{"compound": "OsSnS", "space_group": "Pmn21, No. 31", "method": "PBE", "atomic volume [Å^3/atom]": 18.5}
{"compound": "SnSeS", "space_group": "P1, No. 1", "system": "+1% biaxial strain in the (001) plane", "method": "PET-OMat-S+D3(BJ) (machine-learned potential)", "atomic volume [Å^3/atom]": 24.2}
{"compound": "brucite-type H2FeO2", "method": "LDA+U", "atomic volume [Å^3/atom]": 7.7, "experimental value": "H2FeO2 (Cmcm): volume = 7.45 Å³/atom (diffraction)"}
{"compound": "w-BN", "system": "-0.8% biaxial strain in the (11-20) plane", "method": "PBEsol", "atomic volume [Å^3/atom]": 5.8, "experimental value": "unstrained BN (F-43m): volume = 5.91 Å³/atom (diffraction)"}
{"compound": "SnReS4", "space_group": "P3m1, No. 156", "method": "rev-vdW-DF2", "atomic volume [Å^3/atom]": 20.5}
{"compound": "Cs2TiF6", "space_group": "P-3m1, No. 164", "method": "PET-MAD-S 1.6 (machine-learned potential)", "atomic volume [Å^3/atom]": 18.2, "experimental value": "volume = 18.59 Å³/atom (295 K, diffraction)"}
{"compound": "double perovskite Cs2AgInBr6", "space_group": "Fm-3m, No. 225", "method": "PET-OMat-S (machine-learned potential)", "atomic volume [Å^3/atom]": 35.2}
{"compound": "fluorite-type ScH2", "space_group": "Fm-3m, No. 225", "method": "r2SCAN", "atomic volume [Å^3/atom]": 9.1, "experimental value": "volume = 9.12 Å³/atom (diffraction)"}